Calculated properties

| crystal | space group | system | theory | remark | calculated bandgap [eV] | experimental value |
|---|---|---|---|---|---|---|
| D019 Fe$_3$Ge | - | spins parallel | DFT (PBEsol) | - | 0.0 | - |
| VRbOCl$_4$ | C2, #5 | on the lattice of RbVOBr4 | HSE06+D3(BJ) | - | 2.7 | - |
| CeIrAl4Ge2 | P4/mmm | - | r2SCAN meta-GGA | - | 0.0 | - |
| CdCu$_2$SiO$_4$ | Ama2, #40 | - | SCAN+rVV10 | - | 0.0 | - |
| Hg$_4$AgBa$_2$Sb$_3$ | P$\bar{4}$m2, #115 | on the lattice of Ba2AgAu4Sb3 | r2SCAN meta-GGA | - | 0.0 | - |
| Sn$_6$Au$_3$La$_2$ | I4mm, #107 | - | N12 | - | 0.0 | Sn6Au3La2 (La2Zn3Ge6 type, Cmcm): band gap = 0 eV (a metal, no gap) |
| C18H8N4O2 | C2/m | - | HSE06+D3 | - | 2.9 | - |
| Al$_2$Au$_2$Ni$_2$TaZr | P3m1, #156 | - | HSE06 hybrid DFT | - | 0.0 | - |
| tetradymite-type Sb$_2$SeTe$_2$ | - | +1.8% shear strain between [1-100] and [0001] | r2SCAN+D3(BJ) | - | 0.2 | unstrained Sb2SeTe2 (R-3m): band gap = 0.34 eV (296 K, optical transmission) |
| MoW$_3$O$_{12}$ | I4mm, #107 | - | MS2 | - | 0.5 | - |
| Cu$_{12}$Al$_3$Ti | Fmm2, #42 | - | r2SCAN meta-GGA | - | 0.0 | - |
| CoRhScSi$_2$ | F222, #22 | - | DFT (PBEsol) | doubtful: it relaxed to a cell whose proportions differ from the given one's by over 8% | 0.0 | - |
| LaAu6Si2 | P4/mmm | +1.6% biaxial strain in the (001) plane | DFT (PBEsol) | - | 0.0 | - |
| famatinite (Cu$_3$SbS$_4$) | - | - | r2SCAN meta-GGA | - | 0.0 | band gap = 0.74 eV (famatinite, 298 K) |
| Zn$_2$Ir$_2$VTiMg$_2$ | P$\bar{4}$m2, #115 | - | SOGGA | - | 0.0 | - |
| Sr2AsBr | R-3m | on the lattice of Sr2AsCl | HISS | - | 2.2 | - |
| AcCd2BiO6 | R3 | - | DFT (PBEsol) | - | 0.7 | - |
| Ga$_2$In$_2$BAs$_5$ | Cm, #8 | - | HSE06 hybrid DFT | - | 0.9 | - |
| Cd$_2$Mg$_2$S$_3$Se | Cmm2, #35 | - | GAM | - | 2.0 | - |
| PtZr3S6Se2 | R-3m | +0.8% uniaxial strain along [0001] | GFN1-xTB (tight binding) | - | 0.0 | - |
| YBrClI | P$\bar{1}$, #2 | -0.5% uniaxial strain along [010] | RS-DDH | - | 4.2 | - |
| C10H10Cl2CdN6O2 | P-1 | - | HSE06+D3(BJ) | - | 3.8 | - |
| Cu7Sn | Fm-3m | - | HSE06 hybrid DFT | - | 0.0 | - |
| In$_4$Rh$_2$IrBa | R$\bar{3}$m, #166 | +1.5% biaxial strain in the (11-20) plane | HSE06 hybrid DFT | - | 0.0 | - |
| In$_5$PAs$_4$ | R$\bar{3}$m, #166 | - | r2SCAN meta-GGA | - | 0.0 | - |
| CdBr$_2$ | - | two-dimensional crystal, +2% uniaxial strain in its plane, at right angles to a shortest lattice vector | GLLB-SC | - | 5.4 | - |
| AgZr$_2$Hf | P4/mmm, #123 | +1% biaxial strain in the (110) plane | LAK | - | 0.0 | - |
| SnGe$_5$SeTe$_5$ | Pm, #6 | - | SCAN+rVV10 | - | 0.5 | - |
| B6NP4As | P3m1 | at 2.5 GPa | GFN1-xTB (tight binding) | doubtful: the gap is so narrow that the bands may be crossed or inverted | 0.1 | - |
| C3N | Cmmm | - | HSE06 hybrid DFT | - | 0.0 | - |
| Ga$_4$AlNP$_4$ | R3m, #160 | -3% biaxial strain in the (0001) plane | rMS-RPBEl | - | 0.3 | - |
| AgScBaSe$_3$ | P2$_1$/m, #11 | +1.6% biaxial strain in the (001) plane | r2SCAN meta-GGA | - | 1.0 | - |